First-principles data

CuPt-ordered GaAlAs2 (space group R3m, no. 160) by DFT (PBEsol) => computed smallest direct gap 0.602 eV
SnGe4SiN8 (space group Pm, no. 6), -0.8% [100] uniaxial strain by PBE+D3(BJ) => computed smallest direct gap 1.979 eV
Pt4Se3S3Te2, 2D form by PBE+D3(BJ) => computed smallest direct gap 0.611 eV
MgZnO2 (space group P-6m2, no. 187) by GW (G0W0 from PBEsol) => computed smallest direct gap 3.805 eV [observed: MgZnO2 (alloy, P63mc): band gap = 4.5 eV (film)]